Simulation summary

Experimentally, Mg2SnO4 (Fd-3m) has a longitudinal speed of sound of 6.83 km/s (spinel, polycrystal) and a transverse speed of sound of 3.91 km/s (spinel, polycrystal). At the PBEsol level, normal spinel Mg2SnO4 shows a longitudinal speed of sound in a polycrystal of 7.036 km/s, a transverse speed of sound in a polycrystal of 3.703 km/s and an elastic Debye temperature of 549.6 K. At the PBEsol level, Ga5AlP2NAs3 (space group Pm) shows a longitudinal speed of sound in a polycrystal of 5.486 km/s, a transverse speed of sound in a polycrystal of 3.101 km/s and an elastic Debye temperature of 380.2 K. As measured, AlN (P63mc) has a longitudinal speed of sound of 11.27 km/s, a transverse speed of sound of 6280 m/s (ceramic) and a Debye temperature of 966 K (single crystal, from elastic constants, average of measured single-crystal elastic constants). At the PBEsol level, zincblende AlN shows a longitudinal speed of sound in a polycrystal of 10.55 km/s, a transverse speed of sound in a polycrystal of 6.035 km/s and an elastic Debye temperature of 910.0 K. At the MACE-MPA-0 (machine-learned potential) level, GeSn3Si2N8 (space group Pm) shows a longitudinal speed of sound in a polycrystal of 6.407 km/s, a transverse speed of sound in a polycrystal of 3.097 km/s and an elastic Debye temperature of 429.3 K. At the PBEsol+D3(BJ) level, ordered CaTe0.75Se0.25 (space group Pm-3m) shows a longitudinal speed of sound in a polycrystal of 4.468 km/s, a transverse speed of sound in a polycrystal of 2.612 km/s and an elastic Debye temperature of 281.9 K. According to PBE, ordered GaSb0.75As0.25 (space group P-43m) has a longitudinal speed of sound in a polycrystal of 4.127 km/s, a transverse speed of sound in a polycrystal of 2.428 km/s and an elastic Debye temperature of 262.6 K. At the PBE level, K3RbNi2O4 (space group Amm2) shows a longitudinal speed of sound in a polycrystal of 3.869 km/s, a transverse speed of sound in a polycrystal of 2.130 km/s and an elastic Debye temperature of 254.2 K. In the lab, CdSe (P63mc) shows a longitudinal speed of sound of 3.86 km/s (300 K), a transverse speed of sound of 1.622 km/s (polycrystal, 295 K, ultrasonic pulse-echo) and a Debye temperature of 180 K. According to PET-MAD-S 1.6+D3(BJ) (machine-learned potential), zincblende CdSe has a longitudinal speed of sound in a polycrystal of 3.531 km/s, a transverse speed of sound in a polycrystal of 1.613 km/s and an elastic Debye temperature of 177.4 K. At the PBEsol level, Cd6SeS5 (space group P31m) shows a longitudinal speed of sound in a polycrystal of 4.047 km/s, a transverse speed of sound in a polycrystal of 1.837 km/s and an elastic Debye temperature of 210.2 K. At the PBEsol level, K4CdAsP (space group R3m) shows a longitudinal speed of sound in a polycrystal of 3.357 km/s, a transverse speed of sound in a polycrystal of 1.831 km/s and an elastic Debye temperature of 183.8 K. Measurements on ZnO (P63mc) find a transverse speed of sound of 2.86 km/s (298 K) and a Debye temperature of 416 K. Measurements on ZnO (hexagonal, point group 6mm, P63mc) find a longitudinal speed of sound of 6400 m/s, or 6.4 km/s (single crystal, extensional mode). According to r²SCAN, rock-salt ZnO (space group Fm-3m) has a longitudinal speed of sound in a polycrystal of 6.486 km/s, a transverse speed of sound in a polycrystal of 3.276 km/s and an elastic Debye temperature of 512.5 K. According to PBEsol, Sn3Ge5 (space group P-43m) has a longitudinal speed of sound in a polycrystal of 4.240 km/s, a transverse speed of sound in a polycrystal of 2.428 km/s and an elastic Debye temperature of 266.5 K. According to PET-OMat-S (machine-learned potential), In3AlGa2P3As3 (space group P31m) has a longitudinal speed of sound in a polycrystal of 4.707 km/s, a transverse speed of sound in a polycrystal of 2.640 km/s and an elastic Debye temperature of 298.8 K. At the r²SCAN+D3(BJ) level, Sc4C3N (space group Pm-3m) shows a longitudinal speed of sound in a polycrystal of 8.804 km/s, a transverse speed of sound in a polycrystal of 4.929 km/s and an elastic Debye temperature of 707.9 K. At the PBEsol level, rocksalt CaTe (space group Fm-3m) shows a longitudinal speed of sound in a polycrystal of 4.088 km/s, a transverse speed of sound in a polycrystal of 2.386 km/s and an elastic Debye temperature of 250.2 K. As measured, GaSb (F-43m) has a longitudinal speed of sound of 4.3 km/s, a transverse speed of sound of 2.52 km/s and a Debye temperature of 265 K. At the PBE+D3(BJ) level, zinc-blende GaSb (space group F-43m) (remark: doubtful) shows a longitudinal speed of sound in a polycrystal of 3.320 km/s, a transverse speed of sound in a polycrystal of 1.216 km/s and an elastic Debye temperature of 133.5 K.